orthorhombic TeSe3O8 (Ama2, #40), -2% strain applied along the [010] axis
functional: HSE06+D3(BJ)
volume: 14.5 Å³/atom

tetragonal Ca4SrO5 (I4/m, #87)
functional: AM05
volume: 14.4 Å³/atom

monoclinic Sc4Ga3Si5 (Cm, #8)
functional: PET-OMAD-S (machine-learned potential)
volume: 16.8 Å³/atom

monoclinic CdPb2HgSTe3 (Pm, #6)
functional: HSE06
volume: 37.5 Å³/atom

Fe2Al3 (I4/mmm)
functional: r2SCAN
volume: 12.1 Å³/atom

tetragonal CuScGeS4 (I-4, #82)
functional: PBEsol
volume: 22.0 Å³/atom

BiCuO4 (Cmmm), -1% biaxial strain in the (001) plane
functional: HSE06
volume: 11.3 Å³/atom

WRu4Al3 (I4/mmm)
functional: HSE06
volume: 13.5 Å³/atom

zinc selenide, +1% strain applied along the [110] axis
functional: PET-OMat-S (machine-learned potential)
volume: 23.7 Å³/atom
lab value: unstrained ZnSe (F-43m): volume = 22.55 Å³/atom (diffraction)

AlGa5N6 (R3)
functional: GAM
volume: 11.9 Å³/atom

rhombohedral LiIrSSe (R3m, #160)
functional: PBEsol
volume: 20.8 Å³/atom

trigonal Pb5SnS4Se2 (P-3m1, #164), (11-20) plane strained biaxially by +1.2%
functional: r2SCAN+rVV10
volume: 27.2 Å³/atom

orthorhombic Ti6Nb2VZn3 (Cmmm, #65)
functional: PET-OMat-S (machine-learned potential)
volume: 16.4 Å³/atom

tetragonal FeRh2Pb (I4/mmm, #139)
functional: PET-OMat-S (machine-learned potential)
volume: 16.0 Å³/atom

rhombohedral Zn5Pb (R32, #155)
functional: HSE06
volume: 19.2 Å³/atom

fergusonite YNbO4 (C2/c)
functional: MACE-MPA-0 (machine-learned potential)
volume: 12.9 Å³/atom
lab value: volume = 12.22 Å³/atom (diffraction)